Calculated properties

compound  symmetry  case  functional  cell volume per atom [Å^3/atom]  measured
tungsten trioxide  P-42_1m  uniaxial strain ε = +0.5% along [110]  MACE-MPA-0 (machine-learned potential)  14.5  unstrained WO3 (P21/c): volume = 13.24 Å³/atom (diffraction)
In5P2As3  R3m  -  MACE-MPA-0+D3(BJ) (machine-learned potential)  27.6  -
Fe3Co8Pd  P2/m  -1% biaxial strain in the (010) plane  EAM (force field)  11.6  -
Mo2W  P-3m1  -  MACE-MPA-0 (machine-learned potential)  15.8  -
SbBr3  C2/m  -2.4% uniaxial strain along [100]  r2SCAN+D4  33.8  unstrained SbBr3 (P212121): volume = 34.39 Å³/atom (diffraction)
Al2CoRu  P4/mmm  P = 3 GPa  PBE  12.5  -
InMo3S3  P6_3/m  -  LDA  18.5  -
zinc oxide  -  uniaxial strain ε = -1% along [1-100]  LDA  11.3  unstrained ZnO (P63mc): volume = 11.90 Å³/atom (293 K, diffraction)